[PET-MAD-S 1.6 (machine-learned potential)] francium sodium chloride Fr2Na3Cl5 in C2/m, monoclinic: elastic Debye temperature = 157.8 K
[LDA] niobium molybdenum selenide NbMo3Se8 in P-6m2, hexagonal: density of states within about 0.4 eV of the Fermi level = 0.234 states/eV per atom
[PET-OMat-S (machine-learned potential)] scandium iridium gold boride ScIr2AuB2 in Cmmm, orthorhombic: bulk modulus = 206 GPa
[HSE12] TiAgCu4 intermetallic in F-43m, cubic: volume = 13.5 Å³ per atom
[r²SCAN+SOC] BaPdAlGa in R3m, on the lattice of BaPdZnGa: density of states within about 0.2 eV of the Fermi level = 0.686 states/eV per atom, mean Fermi velocity = 3.831 10⁵ m/s
[PET-MAD-S 1.6 (machine-learned potential)] mercury tin selenide HgSn4Se5 in I4/m, tetragonal (remark: without LO-TO splitting): top optical phonon = 129 cm⁻¹
[RS-DDH] scheelite-type CaMoO4 in I41/a, -1% biaxial strain in the (001) plane: calculated band gap = 5.78 eV [experiment: unstrained CaMoO4 (tetragonal scheelite, I41/a): band gap 4.5 eV (single crystal, optical absorption)]
[HSE06] Sr2Rh3Mg intermetallic in R-3m, rhombohedral: calculated band gap = 0.00 eV
[r2SCAN] 2H-SiC in P63mc, hexagonal, -1.5% biaxial strain in the (11-20) plane: volume = 10.1 Å³ per atom [experiment: unstrained SiC (P63mc): volume 10.34 Å³/atom (diffraction)]
[TM] Pd2GeO6 in C2/m, monoclinic: mean electron mass = 0.95 electron masses
[HSE03] Al6P5As in P3m1, trigonal, at 0.5 GPa: calculated band gap = 1.79 eV
[LDA] ordered Ba0.25Ca0.75O in P4/mmm, tetragonal: energy of formation = -3.14 eV per atom
[LDA+SOC] ZrAuCuSn intermetallic in Pmmm, orthorhombic: density of states within about 0.2 eV of the Fermi level = 0.485 states/eV per atom, mean Fermi velocity = 4.886 10⁵ m/s
[LDA] titanium palladium germanide TiPdGe in P-62m, hexagonal, +1.2% biaxial strain in the (0001) plane: volume = 15.0 Å³ per atom [experiment: unstrained TiPdGe (P-62m): volume 15.52 Å³/atom (293 K, diffraction)]
[r2SCAN] CoCuSn2 intermetallic in P-3m1, trigonal: lattice constant a = 3.997 Å, lattice constant c = 5.079 Å, density = 8.506 g/cm³, mean distance to the nearest neighbour = 2.560 Å
[mBEEF] cobalt germanide CoGe2 in Fm-3m, cubic: density of states within about 0.2 eV of the Fermi level = 0.436 states/eV per atom, mean Fermi velocity = 6.250 10⁵ m/s
[r2SCAN] Ge3Pb3C2 in R3m: lowest optical phonon at the zone centre (negative if imaginary) = 20.61 cm⁻¹
[PBEsol+D3(BJ)] Rb2Li2CaZnSe4 in C222, orthorhombic, +2.25% shear strain between [010] and [001]: energy relative to the unstrained cell = 0.435 meV/atom, shear stress = 0.251 GPa
[PBEsol] NbAlN2 in P3m1: energy of formation = -0.95 eV per atom
[r²SCAN+rVV10] RuNO2F6 in Cmmm, orthorhombic, at 4.5 GPa: largest spin moment on one atom = 1.802 μB
[r²SCAN0+SOC] barium tantalum bismuth oxide BaTaBiO6 in P312, trigonal: calculated band gap = 4.17 eV
[r2SCAN] Ru2IrSi3 in P4/mmm: resistivity times mean free path, ρλ (along c) = 15.71 10⁻¹⁶ Ω m²
[AM05] AgLaCuGa2 intermetallic in I-4m2, tetragonal: density of states within about 0.2 eV of the Fermi level = 0.554 states/eV per atom
[HSE06] sodium lithium nickel oxide NaLiNi2O4 in P-1, triclinic: largest spin moment on one atom = 0.906 μB, energy of mixing from NaNiO2 and LiNiO2 in the P21/c structure = 19.14 meV/atom